Crystal & Space group & Theory & Remark & Result & experiment \\
\hline
Nb₂FeGe₂ & No. 12 & r²SCAN & - & magnetic moment per atom 0.00 μ_B/atom & - \\
Sc2Hf2N3 & C2/m & r²SCAN & - & CIE L* 78; a* coordinate in CIELAB color space -3; CIELAB yellow-blue coordinate b* 4; C*ab 5 & - \\
Er3CrS6 & Pnnm & r²SCAN & - & total magnetization excluding 4f moments 3 μB per formula unit; μ₀M (excl. 4f moments) 0.18 T & - \\
NaSr₄B₃N₆ & No. 229 & r²SCAN & - & average Na Bader charge 0.85 e; average Sr Bader charge 1.55 e; average B Bader charge 2.09 e; average N Bader charge -2.22 e & - \\
Au₂AgIn & No. 59 & r²SCAN & metallic, and in good metals electrons carry most of the heat & Pugh ratio (K/G) 5.71; longitudinal speed of sound 3.15 km/s; transverse speed of sound 1.19 km/s; vm 1.35 km/s; Debye temperature 152 K; κph,min 0.44 W m-1 K-1 & - \\
BaMg₂CrH₈ & No. 164 & r²SCAN & - & ΔHf -0.32 eV per atom & - \\
LaGa₂Ge & No. 123 & r²SCAN & - & real part of the dielectric constant at a wavelength of 633 nm -17; imaginary part of the dielectric function at 633 nm 28 & - \\
Pt₂AgGe₄ & No. 12 & r²SCAN & metallic, and in good metals electrons carry most of the heat & Pugh ratio (K/G) 5.38; longitudinal speed of sound 3.55 km/s; transverse speed of sound 1.37 km/s; vm 1.56 km/s; Debye temperature 175 K; κph,min 0.50 W m-1 K-1 & - \\
Ag₃MnCl₂F₆ & No. 12 & r²SCAN+U & - & 4d orbital population per Ag atom (occupied states) 9.7; centroid of the occupied Ag 4d PDOS (EF = 0) -2.10 eV; 3d orbital population per Mn atom (occupied states) 4.6; centroid of the occupied Mn 3d PDOS (EF = 0) -5.11 eV; 3p orbital population per Cl atom (occupied states) 5.5; centroid of the occupied Cl 3p PDOS (EF = 0) -2.85 eV & - \\
D019 Ti3In & P63/mmc & r²SCAN & - & average Ti Bader charge 0.51 e; average In Bader charge -1.53 e & - \\
Zr₇P₄ & No. 12 & r²SCAN & - & intraband plasma frequency 2.04 eV; RMS Fermi velocity 2.39 ×10⁵ m/s; product of resistivity and mean free path 30.9 ×10⁻¹⁶ Ω m²; ħω_p,min 1.68 eV; ωp,max 2.55 eV; resistivity–mean free path product along the best axis 20.8 ×10⁻¹⁶ Ω m² & - \\
PdCu₆Ge₂ & No. 71 & r²SCAN & - & Ge quadrupolar coupling magnitude 54.8 MHz; highest zero-field quadrupole resonance frequency of the Ge nuclei 8.57 MHz & - \\
CsFeUSe₃ & No. 63 & r²SCAN+rVV10 & - & magnetisation μ0M 0.066 T; spin polarization P at the Fermi energy -100 % & - \\
ScMg2In & Amm2 & r²SCAN & - & minimum Mg–Mg interatomic distance 3.05 angstrom; first-neighbor distance r(Mg–In) 3.06 angstrom; first-neighbor distance r(Sc–In) 3.09 angstrom; first-neighbor distance r(Sc–Mg) 3.10 angstrom & - \\
AgAl & No. 59 & r²SCAN & - & atomic volume 16.3 Å3/atom & AgAl (R-3m): volume = 17.18 Å³/atom (diffraction) \\
copper(II) chloroaluminate & No. 14 & r²SCAN+rVV10 & - & elastic constant C44 8.1 GPa; elastic constant C55 6.6 GPa; elastic constant C66 4.3 GPa; elastic constant C15 1.0 GPa; elastic constant C25 0.6 GPa; elastic constant C35 2.6 GPa & - \\
LiZn₂F₅ & No. 63 & r²SCAN & - & energy offset between the first and second valence bands 0.03 eV & - \\
C10H18CuN2O8 & P21/c & r²SCAN+rVV10 shifted to the HSE06 gap & - & direct optical absorption onset E_onset at 1 μm⁻¹ 3.49 eV; calculated optical absorption onset relative to Eg 0.00 eV; direct optical absorption onset E_onset at 10 μm⁻¹ 3.50 eV; direct optical absorption coefficient α at λ = 589 nm 0.00 per μm; theoretical maximum power conversion efficiency of a 0.5 μm thick solar cell from direct absorption 1.1 % & - \\
MnCr₄Te₈ & No. 166 & r²SCAN+rVV10 & - & ρλ figure of merit along the worst transport axis 69.8 ×10⁻¹⁶ Ω m²; transport spin polarization 17 % & - \\
ZrPO₄ & No. 8 & HSE06 & - & calculated min. direct gap 4.80 eV; calculated SOC-corrected band gap 4.74 eV & - \\
magnesium hexafluorogermanate & No. 149 & r²SCAN & - & ab-plane effective electron mass 0.65 mₑ; electron effective mass along the c axis 0.60 mₑ & - \\
Li₃PaBr₈ & No. 166 & r²SCAN+rVV10 & - & atomic volume 28.1 Å3/atom & - \\
Sr3Co2O4Cl2 & I4/mmm & r²SCAN+U & - & effective mass of holes in the a–b plane 0.66 mₑ & - \\
UAl & No. 51 & r²SCAN & - & real part of the dielectric constant at a wavelength of 633 nm -0.45; imaginary part of the dielectric function at 633 nm 39 & - \\